SrCa2LaIr (space group P4/mmm)
functional: HSE06
volume: 37 Å³/atom

tetragonal NbSbTa₂ (space group P4₂/mmc)
functional: GGA-PBEsol
formation energy: -0.2 eV/atom

tetragonal Cu₂O (space group P4₃2₁2)
functional: GGA-PBEsol
volume: 12 Å³/atom
experiment: Cu2O (Pn-3m): volume = 12.97 Å³/atom (diffraction)

tetragonal GaPt₂Y₃ (space group P4/mmm)
functional: PET-OMat-S (machine-learned potential)
elastic constant C44: 38.99 GPa
Poisson's ratio (Hill average): 0.332
longitudinal speed of sound in a polycrystal: 3.805 km/s
transverse speed of sound in a polycrystal: 1.908 km/s
elastic Debye temperature: 227.5 K

orthorhombic InNbO₄ (space group Pnc2), -1.2% (001) biaxial strain
functional: r²SCAN+D3(BJ)
remark: without LO-TO splitting
highest zone-center phonon frequency: 852 cm-1
experiment: unstrained InNbO4 (P2/c): highest zone-centre phonon = 817 cm⁻¹ (powder, Raman spectroscopy)

tetragonal Ag₃Al₄Au (space group I4mm)
functional: r²SCAN
formation energy: -0.1 eV/atom

tetragonal MgO₄Se (space group I4̄), +1.5% biaxial strain in (001), no Poisson relaxation
functional: r²SCAN
remark: without LO-TO splitting
highest zone-center phonon frequency: 919 cm-1

monoclinic ordered AuAlS₁.₅Se₀.₅ (space group C2)
functional: MGGAC
mean electron effective mass: 0.50 m_e